DFT results

* Pd2AuLi in Fm-3m, no. 225: GGA-PBE (remark: doubtful: it includes the strain energy of another functional's geometry) ΔE_f -0.23 eV per atom
* PbBiO2Cl in Cmcm, -2% biaxial strain in the (100) plane: HSE06@PBE calculated direct band gap 2.878 eV [lab value: PbBiO2Cl (Cmcm): optical gap 2.45 eV (at an unstated temperature, by diffuse reflectance, on a powder)]
* chromic bromide, 2D form: GGA-PBE electron affinity (EA) 4.48 eV
* Hf4WSi5 in R-3m, no. 166: GGA-PBEsol volume per atom 17.9 Å3/atom